Computed values

InS₂Y [C2, no. 5]
functional: r2SCAN+rVV10
mean atomic volume: 25.9 A^3/atom

GeMoSi [P4/nmm, no. 129]
functional: r²SCAN
mean atomic volume: 15.0 A^3/atom

Hg₂Nb₂O₇ pyrochlore
functional: GGA-PBEsol
mean atomic volume: 13.0 A^3/atom

3R-AgO₂Rh
functional: HSE
mean atomic volume: 12.7 A^3/atom

LiNiSi [P4/nmm]
functional: r²SCAN
mean atomic volume: 14.5 A^3/atom

CALYO [Cmc2₁, no. 36]
functional: HSE
mean atomic volume: 11.2 A^3/atom

Cs₃S₁₂Sc₇ [P31m, no. 157]
functional: r2SCAN+rVV10
mean atomic volume: 23.4 A^3/atom

tin tungstate [Pnma, no. 62]
functional: r²SCAN
mean atomic volume: 19.5 A^3/atom
experimental value: SnWO4 (Pnna): volume 13.65 Å³/atom (diffraction)

Cd₃F₁₈Y₄ [I4̄3m, no. 217]
functional: GGA-PBEsol
mean atomic volume: 12.1 A^3/atom

AuErMg [P6̄2m, no. 189]
functional: r²SCAN
mean atomic volume: 22.0 A^3/atom

BeBiHSr [P6₃mc, no. 186]
functional: r²SCAN
mean atomic volume: 20.8 A^3/atom

Ca₄GeSe₅Y₂ [C2/m, no. 12]
functional: r²SCAN
mean atomic volume: 26.0 A^3/atom